DFT results

zinc-blende GaN in F4̄3m, (110) in-plane biaxial strain of +2.4% by GFN1-xTB (tight binding) (remark: without LO-TO splitting) => top zone-centre optical mode 400 1/cm [lab value: unstrained GaN (F-43m): highest zone-centre phonon = 552 cm⁻¹]
wurtzite CuCl by PBE => lowest optical phonon frequency at Γ (imaginary shown as negative) 45.36 1/cm
NaNiVF6 in P42nm by PBE+U => maximum spin magnetic moment on a single atom 1.880 μB
tetragonal CdIn₂F₄ in I4/mmm by r2SCAN => density 5.327 g/cm³, mean NN distance 2.273 Å, lattice constant a 4.425 Å, c lattice constant 13.31 Å, average nearest-neighbor distance at the 6-coordinate Cd site 2.224 Å
trigonal AlGaIn₂N₄ in P3m1 by MACE-MPA-0 (machine-learned potential) => E_f -0.4 eV/atom
orthorhombic Ga₂In₂P₃Sb in Amm2 by MACE-MPA-0 (machine-learned potential) => arithmetic mean of the Voigt and Reuss shear moduli 27.71 GPa, Young's modulus E in the Hill approximation 72.37 GPa, ν (Hill average) 0.306, empirical Vickers hardness estimate 4.184 GPa, aggregate compressional wave velocity V_P 4.592 km s⁻¹, transverse acoustic velocity v_T in polycrystalline form 2.428 km s⁻¹
triclinic Na₄TeO₅ in P1̄, (100) in-plane biaxial strain of -1.2% by PBE => strain energy E_s 1.760 meV atom⁻¹, average in-plane normal stress (+ tensile, − compressive) -1.626 GPa
laffittite (HgAgAsS₃) by PBE0@PBE => calculated direct band gap 2.946 eV [lab value: optical gap = 1.9 eV (at an unstated temperature)]
SnZr5N8 in R-3m by PBE => average electron effective mass 0.42 m0
orthorhombic NiFeF₄ in Cmmm by PBE => E_f -1.8 eV/atom
orthorhombic LaOH in Fddd, at 12 GPa by r2SCAN+SOC => average volume per atom 16 Å3/atom
monoclinic Ni₂CoMg₆ in P2, (001) in-plane biaxial strain of +2% by PBE => net magnetic moment μ 0.1 μ_B/atom
Mn2SiGe in P21, +3.38% shear strain between [100] and [010] by PBE => net magnetic moment μ 0.5 μ_B/atom [lab value: unstrained MnSi0.5Ge0.5 (alloy, B20 cubic chiral, P213): saturation moment per atom = 0.5 μB (high-field magnetization)]
rhombohedral ZnMgO₂ in R3̄m by PBE => orientationally averaged effective hole mass (harmonic average) 1.176 m0
trigonal Nb₂CN in P3m1 by PBE => density of states within about 0.2 eV of the Fermi energy 0.684 states/eV per atom
rhombohedral K₃SI in R3 by PBE+D3(BJ) (remark: without LO-TO splitting) => top zone-centre optical mode 238 1/cm
3R-WS₂, under uniaxial strain of +2% in the [0001] direction, other dimensions fixed by HSE06@PBE => calculated direct band gap 2.466 eV [lab value: unstrained WS2 (3R, R3m): smallest direct gap = 2.06 eV (77 K, A exciton transition energy, exciton binding not added)]
hexagonal GaLuO₃ in P6₃/mmc by HSE06@PBE => calculated bandgap energy 4.1 eV
orthorhombic Al₂GaB₂As₅ in Imm2 by LDA => calculated direct band gap 0.300 eV
monoclinic NbTaYLaO₈ in P2 by WC => average electron effective mass 2.31 m0
WMoS4, sheet, +2.25% biaxial strain in its plane by PBE => calculated direct band gap 1.475 eV
tetragonal ZrOTe in P4̄m2 by PBE (remark: doubtful) => density of states within about 0.2 eV of the Fermi energy 0.199 states/eV per atom
tetragonal RuFe in P4/mmm by r2SCAN+rVV10 (remark: doubtful) => density of states within about 0.2 eV of the Fermi energy 1.294 states/eV per atom, average band velocity magnitude at E_F 4.560 10⁵ m/s
monoclinic MnCl₂ in C2/m, (001) in-plane biaxial strain of -1.2% by rev-vdW-DF2 => longest center-to-vertex distance in the Cl coordination polyhedron 2.520 Å, out-of-plane strain ε_⊥ for the (001) orientation 0.926 %